Computed values

formula; functional; computed Eg (HISS) [eV]; computed HISS minimum direct gap minus fundamental gap [eV]; expt.
chalcopyrite BCuS2; HISS; 3.23; 0.00; band gap = 3.61 eV (powder, UV-Vis diffuse reflectance)